DFT results

Calculations on hexagonal Na<sub>3</sub>Bi in P6<sub>3</sub>/mmc, no. 194 with r2SCAN0 (remark: doubtful) yield a calculated widest gap near the Fermi level of 0.487 eV and a calculated gap between filled and empty levels of 0.487 eV. Experimentally, Na3Bi (6-layer polytype, P63/mmc) has a band gap of 0.07 eV (film, 4 layers, 4.5 K, scanning tunnelling spectroscopy). With DFT (LDA), we obtain for 2H-WS<sub>2</sub> in P6<sub>3</sub>/mmc, no. 194 a calculated widest gap near the Fermi level of 0.912 eV and a calculated gap between filled and empty levels of 0.912 eV. Measurements on it find a band gap of 1.38 eV.